| crystal | symmetry | method | mean atomic volume [Å³ per atom] | experiment |
|---|---|---|---|---|
| gray arsenic | R-3m, no. 166 | r2SCAN+D4 | 21.8 | volume = 21.33 Å³/atom (78 K, diffraction) |
| W8Ru | I4/mmm | PBEsol | 15.5 | - |